Computed values

* CeOCl2 (space group P63/mmc): HSE06+D3 net magnetic moment 0.00 μB per atom
* Mg₈AgLu₂LiS₁₂ (space group F222): HSE06 calculated band gap 3.37 eV
* Be₃Zn₄Si₃O₁₃ (space group P4̄3n), temperature: 300: Boltzmann equation in r2SCAN mean lattice thermal conductivity at 300 K by the Boltzmann equation in r2SCAN 18.71 W/(m K), lattice thermal conductivity in its worst direction at 300 K by the Boltzmann equation in r2SCAN 18.71 W/(m K), ratio of the best direction's lattice thermal conductivity to the worst's at 300 K by the Boltzmann equation in r2SCAN 1.00, mean width of the phonons, as a share of their frequency, at 300 K by the Boltzmann equation in r2SCAN 1.11 %, share of the lattice thermal conductivity that is tunnelling between modes at 300 K by the Boltzmann equation in r2SCAN 3.38 %
* AlAs(201) surface (space group P4₂/mnm): r2SCAN+rVV10 surface energy 0.86 J/m²
* Pb2PoTe (space group P4/mmm): HSE06 calculated least direct gap 0.65 eV
* In₃Zn₂CdLi₃As₃P₃ (space group Pmm2): r2SCAN electron mass in the lightest direction 0.07 mₑ, electron mass in the heaviest direction 0.09 mₑ, density-of-states mass of the electrons 0.07 mₑ, electrons' distance to the next band at their edge 0.83 eV, electrons' least distance to the next band, among the states near their edge 0.75 eV, distance from the electrons' edge to the other spin's 0.00 eV
* VO (space group Cmcm): r2SCAN net magnetic moment 0.00 μB per atom
* Y₂AsBr₂ (space group R3̄m): Meep, on r2SCAN wire-grid extinction ratio at 193 nm 32.3 dB, wire-grid transmittance at 193 nm 28 %
* Al₃Zn₅Ag₃ (space group R3m): r2SCAN formation energy 0.00 eV per atom
* Bi2GeS4 (space group R-3m), (0001) surface: r2SCAN+rVV10 surface energy 0.14 J/m²
* SnWO4 (space group P213), (211) surface: r2SCAN surface energy 0.30 J/m²
* Ga₄Mg₇Ba₂Rb₂F₂₄(011̄1) surface (space group P3̄m1): r2SCAN surface energy 0.49 J/m²
* chalcopyrite ZnSiSb₂: r2SCAN+rVV10 volume 27.1 Å³ per atom
* Cd₃Te₂S (space group Cmc2₁): HSE06 complexity factor of the electrons in HSE06 0.9, electron mass in HSE06, in the lightest direction 0.11 mₑ, electron mass in HSE06, in the heaviest direction 0.13 mₑ, least vertical distance from the electrons' band to the next, near its edge, in HSE06 0.97 eV, assured complexity factor of the electrons in HSE06 0.9, assured density-of-states mass of the electrons in HSE06 0.12 mₑ
* Nb₃Al₅O₁₂ (space group P3̄c1): r2SCAN+rVV10 with independent particles and HSE06's gap spread of the onset of absorption between polarisations 2.09 eV, electronic permittivity by independent particles 5.70, limiting solar efficiency of a film 500 nm thick 8.6 %, absorption coefficient at 589 nm 0.00 per μm
* sulvanite-type TaCu₃Te₄(100) surface: r2SCAN+rVV10 ionization potential 4.54 eV
* Ni₂Co₃Hf₅Li₃Ge₅ (space group C2): r2SCAN+rVV10 bulk modulus 154 GPa
* HgCuK₂SiAs₃ (space group Pm): r2SCAN calculated Kane energy of the transition across the least direct gap 0.00 eV
* PbSe₃(210) surface (space group P4̄2₁m): r2SCAN+rVV10 (remark: perhaps lowered by a distortion) surface energy 0.41 J/m²
* PtSi₂S₆ (space group P3̄1m): TASK calculated excess of the least direct gap over the band gap in TASK 0.16 eV
* In2S3 (space group R3m): HSE06 calculated band gap 2.01 eV [measured: In2S3 (I41/amd): band gap = 2.12 eV (powder, optical characterisation)]
* orthorhombic perovskite SnSrO₃(112) surface (space group Pnma): r2SCAN surface energy 1.40 J/m²
* ordered K₀.₈₇₅Na₀.₁₂₅NbO₂F₂(100) surface (space group Pm): r2SCAN surface energy 0.27 J/m²
* AlInAgOF₅ (space group Imma): r2SCAN+rVV10 net magnetic moment 0.00 μB per atom